formula & space group & functional & calculated minimum direct energy gap [eV] & observed \\
\hline
cadmium zinc selenide CdZn$_3$Se$_4$ & No. 38 & HISS & 2.537 & CdZn3Se4 (alloy, F-43m): band gap 2.46 eV (film, 15 K, photoluminescence) \\